First-principles data

Within rVV10, TeAsCl (No. 186) is found to have an electron effective mass of 0.21 m_e. Within rVV10, CdThBr6 (No. 12) is found to have a formation energy of -1.65 eV atom⁻¹. BaSrRhNiO6 (F-43m) was studied in HSE06, where its net magnetization equals 0.50 Bohr magnetons per atom. In the lab, unstrained NbS2 (3-layer polytype, R3m) shows a highest zone-centre phonon of 450 cm⁻¹ (Raman spectroscopy). Within r2SCAN+D3(BJ), 2H-NbS2 (P63/mmc) (-2.4% biaxial strain in the (0001) plane) (remark: without LO-TO splitting) is found to have a maximum zone-center phonon frequency (no LO-TO splitting) of 433 1/cm. Within PBEsol, potassium tetrachloropalladate(II) (No. 123) is found to have an electron effective mass of 0.97 m_e. Within MACE-MPA-0 (machine-learned potential), Au9InSb2 (No. 164) is found to have a second-order elastic constant C44 of 8.11 GPa, a Hill-averaged Poisson ratio of 0.482, a speed of sound (longitudinal, polycrystalline) of 2.679 km/s, an isotropic aggregate VS of 0.501 km/s and a Debye characteristic temperature from elastic data of 63.16 K. Within LDA, In2PbBi2 (C2/m) (remark: doubtful: it includes the strain energy of another functional's geometry) is found to have a formation energy of 0.02 eV atom⁻¹. Within PBEsol, ReGe (No. 198) (with the lattice vectors of ReSi) is found to have an electron-phonon coupling parameter of 0.559 and a mean free path le of conduction electrons at 300 K of 2.784 nm. In experiments on unstrained GaN (hexagonal, P63mc), the band gap is 3.4 eV. Within GW (G₀W₀@PBEsol), wurtzite GaN (P63mc) (+1.2% uniaxial strain along [11-20]) (remark: doubtful: the result may have an error that comes from the set-up or the analysis) is found to have a theoretical direct gap Eg,dir of 2.977 eV. BiAlO2S (No. 99) was studied in BLYP, where its formation energy equals -1.75 eV atom⁻¹. Zr3S2Se4 (No. 164) was studied in HSE06+D3(BJ), where its average volume per atom equals 23.0 Å^3/atom. Sc2ZnAl3 (No. 166) (+1.5% equibiaxial strain in (0001)) was studied in r2SCAN, where its electronic density of states near the Fermi level (within about 0.2 eV) equals 0.670 states/eV per atom, its ΔE vs. the undeformed cell equals 5.385 meV per atom and its ⟨σ∥⟩ (tension positive) equals 3.132 GPa.